Simulation summary

| compound | symmetry | case | functional | remark | result | measured |
|---|---|---|---|---|---|---|
| CrRbSe2 | C2/c | - | r2SCAN | doubtful: it includes the strain energy of another functional's geometry | formation energy per atom -0.92 eV per atom | - |
| Pt3TaSe8 | C2/m | - | HSE06+D3(BJ) | - | mean density of states in a window of roughly ±0.4 eV centred on EF 0.228 states/eV per atom | - |
| GeMoSe3Te | Pm | - | r2SCAN+rVV10 | - | avg. NN distance at the Ge site (6 neighbors) 2.615 angstrom | - |
| PbNa2Ge2Te4 | C2/m | - | SevenNet-0 (machine-learned potential) | - | formation energy per atom -0.43 eV per atom | - |
| AlLiS2 | I-42d | - | HSE06 | - | average volume per atom 19.7 Å³/atom | - |
| NbGe2O6 | P-31m | - | PBEsol | doubtful: a missing or small moment may come from starting with too little spin, or none | second-order elastic constant C33 322.1 GPa; second-order elastic constant C44 155.3 GPa | - |
| AgPtF6 | R-3 | pressure: 4 GPa | LDA | - | theoretical VBM–CBM gap 0.00 eV | - |
| InPd6V | P4/mmm | pressure: 10 GPa | r2SCAN | - | mean density of states in a window of roughly ±0.2 eV centred on EF 0.579 states/eV per atom; spin polarization near the Fermi level 40.84 %; highest spin moment of any atom 1.360 μ_B | - |
| Ni3Pt2Pd3 | R3m | pressure: 16 GPa | PBEsol | - | ΔV/V0 -5.872 % | - |
| ZrNbSi2Bi2 | P4mm | - | r2SCAN | - | a-axis lattice constant 3.770 angstrom; lattice parameter c 8.677 angstrom; mass per unit volume 8.864 g/cm³; nearest-neighbor distance averaged over all atoms 2.794 angstrom; minimum first-shell distance around Si 2.666 angstrom; maximum distance from Si to its first-shell neighbors 2.808 angstrom | - |
| CsK2Cl3 | P-3m1 | - | vdW-DF-cx | - | second-order elastic constant C33 23.49 GPa; second-order elastic constant C44 14.24 GPa; νH 0.276; longitudinal wave velocity of the polycrystalline aggregate 3.304 km s⁻¹; transverse sound velocity vt of the polycrystalline aggregate 1.837 km s⁻¹; θD^el 187.1 K | - |
| BiCuCo | F-43m | - | HSE06 | - | theoretical VBM–CBM gap 0.00 eV | - |
| SnZrPb2O6 | Pmm2 | +1% biaxial strain parallel to (001) | PBEsol | doubtful | hole effective mass (harmonic mean over directions) 1.358 m_0 | - |
| V5Al2C3 | R-3m | - | PBEsol | - | lowest Γ-point phonon frequency excluding acoustic modes (imaginary reported as negative) 96.77 cm-1 | - |
| SnNb3C | Cmcm | +1% biaxial strain parallel to (100) | r2SCAN | - | average volume per atom 16.4 Å³/atom | - |
| TlSbF6 | R-3m | initial symmetry R-3m | PBEsol | - | theoretical VBM–CBM gap 4.26 eV | - |
| YSi2 | P6/mmm | +2% uniaxial strain along [0001] | PBEsol | doubtful | total energy per atom referenced to zero strain 2.684 meV atom⁻¹ | - |
| Cu3RhTiHf | P4mm | - | LDA | - | net magnetic moment μ 0.00 μB per atom | - |
| InCo2Y | P63/mmc | - | MACE-MPA-0 (machine-learned potential) | without LO-TO splitting | maximum zone-center phonon frequency (no LO-TO splitting) 181 cm-1 | - |
| Zn2Ni2SrBaGe4 | C222 | pressure: 8 GPa | r2SCAN | - | average volume per atom 17.8 Å³/atom | - |
| Zr2TiV6Mn3 | Immm | +0.5% uniaxial strain along [001] | r2SCAN | - | a-axis lattice constant 4.261 angstrom; b-axis length 8.843 angstrom; lattice parameter c 9.052 angstrom; mass per unit volume 6.824 g/cm³; nearest-neighbor distance averaged over all atoms 2.527 angstrom; minimum first-shell distance around V 2.444 angstrom | - |
| AlAsO4 | P1 | - | HSE06 | - | theoretical VBM–CBM gap 3.54 eV | - |
| wurtzite-stannite Cu2MgSiSe4 | - | +1.5% biaxial strain parallel to (010) | r2SCAN | - | average volume per atom 22.3 Å³/atom | unstrained Cu2MgSiSe4 (Pmn21): volume = 21.98 Å³/atom (293 K, diffraction) |
| PbSrBa2Te4 | P2/m | - | HSE06 | - | average volume per atom 39.8 Å³/atom | - |